SrPtCuZn (R3m) / DFT (PBEsol) / electronic density of states near the Fermi level (within about 0.2 eV): 0.387 states/eV per atom / average Fermi velocity: 6.140 10⁵ m/s
Ga₂Pd₄YCa (P6̄m2) / SCAN / electronic density of states near the Fermi level (within about 0.2 eV): 0.469 states/eV per atom
ZnTi₄C₂Sb (P6̄m2) / vdW-DF2 / electronic density of states near the Fermi level (within about 0.2 eV): 0.653 states/eV per atom
ReKCl₆ (R3̄) / MS-B86bl / electronic density of states near the Fermi level (within about 0.2 eV): 0.581 states/eV per atom / spin polarization P close to the Fermi level: 100 % / largest local magnetic moment (spin contribution): 1.637 μB
In₂RhPd (Fm3̄m) / DFT (r2SCAN) / electronic density of states near the Fermi level (within about 0.2 eV): 0.496 states/eV per atom / average Fermi velocity: 7.009 10⁵ m/s / arithmetic mean of the Voigt and Reuss shear moduli: 28.89 GPa / Hill Young's modulus E_H: 81.51 GPa / single-crystal elastic constant C11: 160.1 GPa / single-crystal elastic constant C12: 148.6 GPa
Cu4As (I4/m), +2.4% uniaxial strain along [110] / SOGGA11 / electronic density of states near the Fermi level (within about 0.2 eV): 0.333 states/eV per atom / strain energy: 1.655 meV atom⁻¹ / uniaxial normal stress (compression negative): 1.600 GPa
Ru₂Sc₃Zn (P4/mmm) / revTPSS / electronic density of states near the Fermi level (within about 0.2 eV): 0.635 states/eV per atom
In2Au4SbBi (Fmmm) / DFT (PBEsol) (remark: doubtful) / electronic density of states near the Fermi level (within about 0.2 eV): 0.460 states/eV per atom
Fe3Ge (Pm-3m), +1.6% biaxial strain in the (001) plane, other dimensions held / BLYP / electronic density of states near the Fermi level (within about 0.2 eV): 0.897 states/eV per atom / average Fermi velocity: 2.592 10⁵ m/s / spin polarization P close to the Fermi level: -26.11 % / largest local magnetic moment (spin contribution): 2.313 μB / strain energy: 5.386 meV atom⁻¹ / avg. in-plane stress (+ = tension): 3.939 GPa [measured: unstrained Fe3Ge (Pm-3m): ordered moment = 2.2 μB (for Fe, by magnetisation measurements)]
AlMo₂WN₄ (P3m1) / MS1 / electronic density of states near the Fermi level (within about 0.2 eV): 0.571 states/eV per atom
HfSn2Te6 (P-3m1), +1% biaxial strain in the (0001) plane / HSE06+D3(BJ) / electronic density of states near the Fermi level (within about 0.2 eV): 0.151 states/eV per atom / strain energy: 1.433 meV atom⁻¹ / avg. in-plane stress (+ = tension): 0.881 GPa
ZnPtSr (P6̄m2) / hybrid DFT (HSE06) / electronic density of states near the Fermi level (within about 0.2 eV): 0.348 states/eV per atom
La3AuGa2 (P4/mmm), -0.75% biaxial strain in the (001) plane / DFT (r2SCAN) / electronic density of states near the Fermi level (within about 0.2 eV): 0.816 states/eV per atom / strain energy: 0.303 meV atom⁻¹ / avg. in-plane stress (+ = tension): -0.376 GPa
NbTa2C2 (R-3m) / DFT-LDA / electronic density of states near the Fermi level (within about 0.2 eV): 0.333 states/eV per atom
FeLa₂Ba (R3m) / rev-vdW-DF2 / electronic density of states near the Fermi level (within about 0.2 eV): 1.009 states/eV per atom / average Fermi velocity: 2.279 10⁵ m/s
Al₃Pd₅ (Cmmm) / DFT (r2SCAN) / electronic density of states near the Fermi level (within about 0.2 eV): 0.332 states/eV per atom / arithmetic mean of the Voigt and Reuss shear moduli: 69.47 GPa / Hill Young's modulus E_H: 184.4 GPa / VRH Poisson's ratio: 0.327 / longitudinal sound velocity v_l (polycrystalline): 5.516 km s⁻¹ / speed of sound (shear waves, polycrystal): 2.798 km s⁻¹
Al₂Cu₂Rh (Cm) / DFT (r2SCAN) / electronic density of states near the Fermi level (within about 0.2 eV): 0.305 states/eV per atom / polarization-averaged intraband plasma energy: 5.171 eV / (ρλ)_avg over directions: 12.54 10⁻¹⁶ Ω m²
Zn₂Ca₃Ba (P4mm) / DFT (r2SCAN) / electronic density of states near the Fermi level (within about 0.2 eV): 0.787 states/eV per atom / arithmetic mean of the Voigt and Reuss shear moduli: 14.21 GPa / Hill Young's modulus E_H: 35.15 GPa / single-crystal elastic constant C11: 44.82 GPa / single-crystal elastic constant C12: 9.84 GPa / single-crystal elastic constant C13: 14.06 GPa
BaCu4As2 (R-3m) / hybrid DFT (HSE06) / electronic density of states near the Fermi level (within about 0.2 eV): 0.111 states/eV per atom
NbVN2 (P3m1) / DFT (PBEsol) / electronic density of states near the Fermi level (within about 0.2 eV): 0.527 states/eV per atom / average Fermi velocity: 2.751 10⁵ m/s / arithmetic mean of the Voigt and Reuss shear moduli: 40.55 GPa / Hill Young's modulus E_H: 115.3 GPa / single-crystal elastic constant C11: 270.3 GPa / single-crystal elastic constant C12: 207.5 GPa
CdCu₂Sr₂O₂S₂ (I4/mmm), on the lattice of Sr2Cu2ZnO2S2 / DFT (PBEsol) / electronic density of states near the Fermi level (within about 0.2 eV): 0.064 states/eV per atom
Ga₂Ni₃Mn (P3̄m1), +1.5% biaxial strain in the (0001) plane / DFT (r2SCAN) / electronic density of states near the Fermi level (within about 0.2 eV): 0.592 states/eV per atom / spin polarization P close to the Fermi level: -30.14 % / largest local magnetic moment (spin contribution): 3.841 μB / strain energy: 5.920 meV atom⁻¹ / avg. in-plane stress (+ = tension): 5.021 GPa
CaNbB4 (P6/mmm) / optB88-vdW / electronic density of states near the Fermi level (within about 0.2 eV): 0.333 states/eV per atom
GaIn₃Y₄Se₂ (Pm), +2.4% uniaxial strain along [010], other dimensions held / DFT-LDA / electronic density of states near the Fermi level (within about 0.2 eV): 0.245 states/eV per atom
Al₂IrRu₂Ti (Cmmm) / LDA (VWN) / electronic density of states near the Fermi level (within about 0.2 eV): 0.383 states/eV per atom
CaHfIr (P4/nmm) / hybrid DFT (HSE06) / electronic density of states near the Fermi level (within about 0.2 eV): 0.837 states/eV per atom
SrZn2Ge2 (P-3m1), on the lattice of SrSn2Ge2 / SG4 / electronic density of states near the Fermi level (within about 0.2 eV): 0.606 states/eV per atom
Sn2Ge3C (P3m1), +2.4% biaxial strain in the (10-10) plane / LAK / electronic density of states near the Fermi level (within about 0.2 eV): 0.092 states/eV per atom
Ti₂BaN₃ (Immm), on the lattice of CaTi2N3 / TM / electronic density of states near the Fermi level (within about 0.2 eV): 0.280 states/eV per atom
PtNiSi2 (Pmc21) / DFT (r2SCAN) / electronic density of states near the Fermi level (within about 0.2 eV): 0.220 states/eV per atom
Mo2Ru3Al (Cmmm) / DFT (PBEsol) / electronic density of states near the Fermi level (within about 0.2 eV): 0.829 states/eV per atom / polarization-averaged intraband plasma energy: 5.232 eV / (ρλ)_avg over directions: 8.027 10⁻¹⁶ Ω m²
Al₂CuMo (P4/mmm) / DFT (PBEsol) / electronic density of states near the Fermi level (within about 0.2 eV): 0.635 states/eV per atom / average Fermi velocity: 3.253 10⁵ m/s / spin polarization P close to the Fermi level: 4.47 % / arithmetic mean of the Voigt and Reuss shear moduli: 80.60 GPa / Hill Young's modulus E_H: 207.4 GPa / single-crystal elastic constant C11: 221.6 GPa